{"compound": "antiperovskite TlY₃C", "method": "WC", "atomic volume [Å^3/atom]": 23.1}
{"compound": "tetragonal VPdGe (vanadium palladium germanide)", "space_group": "P4/nmm", "method": "PET-MAD-S 1.6 (machine-learned potential)", "atomic volume [Å^3/atom]": 14.7}
{"compound": "rhombohedral zirconium(IV) carbide", "space_group": "R-3m", "method": "AM05", "atomic volume [Å^3/atom]": 16.6, "measured": "ZrC (Fm-3m): volume 12.98 Å³/atom (298 K, diffraction)"}
{"compound": "HAlO2", "space_group": "Pa-3", "system": "+0.8% uniaxial strain along [001]", "method": "GGA-PBEsol", "atomic volume [Å^3/atom]": 6.8, "measured": "unstrained HAlO2 (Pnma): volume 7.38 Å³/atom (diffraction)"}